Computed values

Calculations on Ti₃MoCu₃ [R3m] with SevenNet-0 (machine-learned potential) (remark: doubtful: it relaxed to a cell whose proportions differ from the given one's by over 8%) yield a formation energy of 0.0 eV per atom.

With OFR2, we obtain for NiAu2InBi [P3m1] a density of states within about 0.2 eV of the Fermi level of 0.536 states/eV per atom.

Calculations on RhCu2Al4 [Cmmm] with PBEsol yield a formation energy of -0.5 eV per atom.

With PBEsol, we obtain for Cr₃NbV₂N₆ [P3m1] (remark: doubtful) a density of 6.811 g/cm³, a mean distance to the nearest neighbour of 2.041 Å, a lattice constant a of 2.958 Å, a lattice constant c of 13.98 Å and a mean distance from the V site to its 6 nearest neighbours of 2.058 Å.

Calculations on Fe₃GaIn₂ [P4/mmm] with PBEsol yield a formation energy of 0.2 eV per atom.

As measured, C14H14N4O4 (P-1) has a volume of 9.93 Å³/atom (298 K, diffraction). With HSE06+D3, we obtain for C₁₄H₁₄N₄O₄ [P-1] a volume of 9 Å³ per atom.

Calculations on LaYAsSb [R3m] with HISS yield a volume of 30 Å³ per atom.

With PBEsol, we obtain for V₂AlN [P6₃/mmc] a formation energy of -0.9 eV per atom.

With r²SCAN, we obtain for TlRuCrO₆ [P312] a volume of 12 Å³ per atom.

Experiment gives La2O3 (C-form, Ia-3) an optical gap of 5.6 eV (film, onset of strong absorption, UV absorption edge). Calculations on lanthana [Pnma] (under biaxial strain of +1% in the (100) plane, other dimensions fixed) with HSE06 yield a calculated smallest direct gap of 4.128 eV.

With HSE06, we obtain for MgGa2HfN4 [P2/m] (on the lattice of MgSc2HfN4) a calculated band gap of 2.5 eV.

Calculations on a sheet of PtO2 (on the lattice of SnO2) with LDA yield an electron affinity of 5.7 eV.